Calculated properties

* TaVGe2Si2 in Amm2: RPA@r²SCAN heat of formation -0.21 eV/atom
* Pt$_{4}$Pd$_{3}$In intermetallic in #139: SevenNet-0 (machine-learned potential) softest optical mode frequency at q = 0 (negative if unstable) 57.74 1/cm
* Li2LaGaO4 in I-42m: HSE06 m$_{e}$* 0.48 m0
* strontium lutetium iron oxide (Sr$_{2}$LuFeO$_{6}$) in #225: MACE-MPA-0 (machine-learned potential) (remark: not the ground state) cell volume per atom 13.3 Å³ per atom
* ScPt5Si in P4/mmm: r²SCAN electronic DOS in a window of about ±0.2 eV centered on the Fermi energy 0.318 states/eV per atom
* calcium osmium oxide (Ca$_{2}$OsO$_{6}$) in #147, on the lattice of Sr2OsO6: PBEsol (remark: doubtful) average electronic part of the relative permittivity 7.822, long-wavelength index of refraction (isotropic average) 2.797
* titanium zirconium tantalum selenide (TiZrTaSe$_{6}$) in #156, +1.5% biaxial strain in the (0001) plane, other dimensions held: r²SCAN+rVV10 (remark: without LO-TO splitting) highest optical phonon frequency at Γ 291 1/cm
* scandium titanium nitride (Sc$_{2}$TiN$_{3}$) in #71, on the lattice of Sc2ZrN3: PET-OMAD-S (machine-learned potential) softest optical mode frequency at q = 0 (negative if unstable) 163.1 1/cm
* CsSnCl$_{2}$Br in #8: HSE06 heat of formation -1.44 eV/atom
* HfZr$_{2}$Cu intermetallic in #123, -0.8% biaxial strain in the (001) plane: r²SCAN+SOC cell volume per atom 19.8 Å³ per atom
* VTaCN in #157: HSEsol electronic DOS in a window of about ±0.4 eV centered on the Fermi energy 0.297 states/eV per atom
* CsCaSbCl$_{6}$ in #149: PET-OMat-S (machine-learned potential) compression modulus 12 GPa
* ZnTl2Cl2 in I4/mmm, on the lattice of HgTl2Cl2: HSE06 calculated E$_{g}$ 2.82 eV
* LaTiCu2Ga in I-4m2: optB86b-vdW electronic DOS in a window of about ±0.2 eV centered on the Fermi energy 0.870 states/eV per atom
* Hf6CNO in P312, -4.5% uniaxial strain along [1-100], other dimensions held: PET-OMAD-S (machine-learned potential) softest optical mode frequency at q = 0 (negative if unstable) 97.53 1/cm
* rock-salt BaTe in Fm-3m: PBEsol Tr(κ$_{L}$)/3 at 300 K 8.149 W/m·K, average lattice thermal conductivity of the isotopically pure crystal at 300 K 8.383 W/m·K
* Ga$_{3}$NSb$_{2}$ in #119, on the lattice of In3NSb2: PET-OMAD-S (machine-learned potential) (remark: without LO-TO splitting) highest optical phonon frequency at Γ 319 1/cm
* Zn$_{3}$AsCl$_{2}$I in #6: PBEsol (remark: without LO-TO splitting) highest optical phonon frequency at Γ 290 1/cm
* barium manganese cobalt phosphide (BaMnCoP$_{2}$) in #119: r²SCAN compression modulus 96 GPa
* magnesium telluride (MgTe) in #166, -1% uniaxial strain along [11-20]: HSE06+D3(BJ) calculated E$_{g}$ 2.80 eV [lab value: unstrained MgTe (phase not stated): band gap 3.5 eV (approximate)]
* cesium rubidium potassium hydride (CsRb$_{2}$KH$_{4}$) in #123, -1.5% biaxial strain in the (001) plane: DD-RSH-CAM calculated E$_{g}$ 4.88 eV
* KLiGeF$_{6}$ in #149: SOGGA11 average electronic part of the relative permittivity 1.818, long-wavelength index of refraction (isotropic average) 1.349, optical anisotropy Δn (n$_{e}$ − n$_{o}$) -0.013
* Ba$_{2}$AsI in #166: PBEsol m$_{e}$* 0.41 m0
* 3R-MoS$_{2}$ in #160, at 4 GPa: rev-vdW-DF2 cell volume per atom 16.7 Å³ per atom [lab value: MoS2 (R3m) at ambient pressure: volume 17.61 Å³/atom (diffraction)]
* barium arsenide (BaAs$_{3}$) in #14: HSE06 mean interatomic distance between arsenic and its 2 nearest neighbouring atoms 2.431 Å
* Ba$_{2}$InAsO$_{6}$ in #225: LDA cell volume per atom 12.8 Å³ per atom
* AlGa3N2Sb2 in P3m1: r²SCAN heat of formation -0.07 eV/atom
* barium lanthanum sulfide (Ba$_{2}$LaS$_{3}$) in #164: PBEsol (remark: without LO-TO splitting) highest optical phonon frequency at Γ 234 1/cm
* Ga$_{2}$AlInN$_{2}$As$_{2}$ in #6: r²SCAN cell volume per atom 17.2 Å³ per atom
* scandium gallium nitride (Sc$_{2}$GaN$_{3}$) in #11: PBEsol G$_{Hill}$ 117.7 GPa, isotropic Young's modulus in the Voigt–Reuss–Hill (VRH) scheme 298.1 GPa, Poisson's ratio (Hill) 0.266, longitudinal acoustic velocity (polycrystalline average) 8.394 km s⁻¹, polycrystalline transverse sound velocity 4.738 km s⁻¹
* platinum aluminum silicide (PtAl$_{4}$Si) in #166: r²SCAN heat of formation -0.49 eV/atom
* indium gallium phosphide (In$_{2}$GaP$_{3}$) in #119, at 2 GPa: LDA cell volume per atom 22.5 Å³ per atom